Calculated properties

Task: estimate the r2SCAN+rVV10 result for In2Ca3P4 (space group Pnnm).
Answer: mean effective mass m* of the heavier charge carrier 0.41 mₑ

Q: What does r2SCAN meta-GGA give for PrPd2Ag7 (space group P4/mmm)?
A: The line resistivity at 8 nm linewidth and 300 K (square cross-section, r2SCAN) is 17.8 μΩ·cm.

Task: estimate the r2SCAN meta-GGA result for LaCBr (space group C2/m).
Answer: intermediate-to-minimum plasma frequency ratio 9.8

Q: What does r2SCAN+D4 give for NO2BrF4 (space group C2/m)?
A: The net magnetic moment μ is 0.0 μB/atom.

Q: What does r2SCAN meta-GGA give for SnCaAs (space group P4/nmm)?
A: The bulk resistivity at room temperature is 33 μΩ·cm.

Task: estimate the r2SCAN+rVV10, from the optical spectrum result for SnZnPt (space group F-43m).
Answer: Drude plasma frequency 8.18 eV

Task: estimate the at 0 K, r2SCAN+rVV10 result for Cs3Li2GeAs3 (space group P-62m).
Answer: largest linear electro-optic coefficient at constant strain 3.93 pm/V, maximum n³r (clamped) 68.0 pm/V and best-direction ratio of clamped n³r to the dielectric constant along the field 6.89 pm/V

Q: What does r2SCAN meta-GGA give for Sn3SeS2 (space group P21/c) (remark: without LO-TO splitting)?
A: The highest Γ-point phonon frequency is 278 cm-1.

Q: What does r2SCAN meta-GGA give for PbP (space group R3m)?
A: The ΔH_f is 0.3 eV per atom.

Task: estimate the r2SCAN meta-GGA result for Be4CrC3 (space group R-3m).
Answer: largest atomic magnetic moment 1.96 μB, μ_0M_s 0.00 T, magnitude of the spin polarisation of the Fermi-level density of states 0.0 % and lowest energy among non-FM spin configurations, referenced to FM -37 meV per magnetic atom

Q: What does r2SCAN meta-GGA give for PdTe2 (space group Pa-3) (no spin)?
A: The computed band gap is 0.0 eV.
When PdTe2 (P-3m1) is measured, the band gap is 0 eV (a metal, no gap).

Task: estimate the HSE06 hybrid DFT result for Sn2InCsTe6 (space group P1).
Answer: computed lowest direct bandgap 1.82 eV